| crystal | space group | case | functional | average volume per atom [Å³/atom] | experimental value |
|---|---|---|---|---|---|
| BaGeAs$_2$O$_8$ | C2/m | -1.6% isotropic strain within the (001) plane | DFT-r2SCAN | 13.7 | - |
| MgGeO3 | R3 | R3 order with 62% unlike pairs | DFT-HSE06 | 9.7 | MgGeO3 (C2/c): volume 10.88 Å³/atom (293 K, diffraction) |
| CuOBr | Pna2$_1$ | - | HSE06+D3(BJ) | 19.3 | - |
| MgRh6Pt | C2/m | at 2.5 GPa | DFT-r2SCAN | 14.0 | - |
| Sr2Pt4AgSb3 | P-4m2 | - | DFT-PBEsol | 22.3 | - |
| Zr$_3$HfSe$_{12}$ | Cm | uniaxially strained by +3% along [010] | SevenNet-0+D3(BJ) (machine-learned potential) | 22.5 | - |
| ZnCd$_2$MgTe$_4$ | R3m | - | DFT-PBEsol | 32.4 | - |
| Ag$_3$PS$_4$ | I$\bar{4}$2m | -2% isotropic strain within the (001) plane | DFT-r2SCAN | 21.4 | unstrained Ag3PS4 (Pmn21): volume 21.32 Å³/atom (diffraction) |